Simulation summary

With BEEF-vdW, we obtain for tetragonal Mn3CoSn8 (P422) (remark: doubtful) a cell volume per atom of 20.7 Å^3/atom.

With hybrid DFT (HSE06), we obtain for Ti3Co (P63/mmc) a cell volume per atom of 14.7 Å^3/atom.

Calculations on rhombohedral Zn3InGaO6 (R3m) with DFT (r2SCAN) yield a cell volume per atom of 11.7 Å^3/atom.

With hybrid DFT (HSE06), we obtain for LiVPd2 (P4/mmm) a cell volume per atom of 13.6 Å^3/atom.

With DFT-PBEsol, we obtain for tetragonal V2Co2SiGe (P-4m2) a cell volume per atom of 13.2 Å^3/atom.

With DFT-PBEsol, we obtain for TiTaCu2Ge4 (P4mm) a cell volume per atom of 14.7 Å^3/atom.

With DFT (r2SCAN), we obtain for tetragonal Ga4Al2P3As3 (P-4m2) (+4.5% uniaxial strain along [100]) a cell volume per atom of 22.0 Å^3/atom.

Calculations on InN (F-43m) (+1% uniaxial strain along [110]) with DFT (LDA) yield a cell volume per atom of 15.2 Å^3/atom. When unstrained InN (P63mc) is measured, the volume is 15.39 Å³/atom (diffraction).

Calculations on orthorhombic Nb4Pd (Fmmm) with PET-OMAD-S (machine-learned potential) yield a cell volume per atom of 16.9 Å^3/atom.

With vdW-DF3-opt2, we obtain for rock-salt indium monoarsenide (-2% biaxial strain in the (001) plane) a cell volume per atom of 22.6 Å^3/atom. In experiments on unstrained InAs (F-43m), the volume is 27.79 Å³/atom (diffraction).

With rMS-RPBEl, we obtain for cubic Pt7Sb (Fm-3m) a cell volume per atom of 15.6 Å^3/atom.

With PBEsol+D3(BJ), we obtain for monoclinic K4H2O2BrCl (Pm) a cell volume per atom of 20.2 Å^3/atom.

With DFT (r2SCAN), we obtain for hexagonal RbAlSi (P63/mmc) a cell volume per atom of 30.4 Å^3/atom.

Calculations on monoclinic Cu3InFe2S6 (C2) with PET-OMat-S (machine-learned potential) (remark: not the ground state) yield a cell volume per atom of 19.3 Å^3/atom.

Calculations on orthorhombic Al2Sn2Se3S (Fmm2) with AM05 yield a cell volume per atom of 25.2 Å^3/atom.

With hybrid DFT (HSE06), we obtain for trigonal SrCaPd2Ga2 (P-3m1) a cell volume per atom of 22.9 Å^3/atom.

Calculations on La2Lu2PSbBi2 (P2/m) with r²SCAN+SOC yield a cell volume per atom of 30.5 Å^3/atom.

With PET-OMAD-S (machine-learned potential), we obtain for Ti3Nb3C4Si2 (P3m1) a cell volume per atom of 12.3 Å^3/atom.

Calculations on triclinic MgHgSi2As3P (P1) with HISS yield a cell volume per atom of 22.6 Å^3/atom.

With PET-OMAD-S (machine-learned potential), we obtain for VW (Fd-3m) (2 + 2 superlattice) a cell volume per atom of 14.4 Å^3/atom.

With DFT (r2SCAN), we obtain for rhombohedral Ga2Al3P2Sb3 (R3m) a cell volume per atom of 25.5 Å^3/atom.

With r²SCAN+rVV10, we obtain for W2O2Cl5F (C2/m) a cell volume per atom of 22.6 Å^3/atom.

Calculations on Mn3Sn (Fm-3m) with DFT-PBEsol (remark: not the ground state) yield a cell volume per atom of 13.7 Å^3/atom. In experiments on Mn3Sn (P63/mmc), the volume is 15.77 Å³/atom (diffraction).

Calculations on W2V2CN3 (Pm) with DFT-PBEsol yield a cell volume per atom of 9.4 Å^3/atom.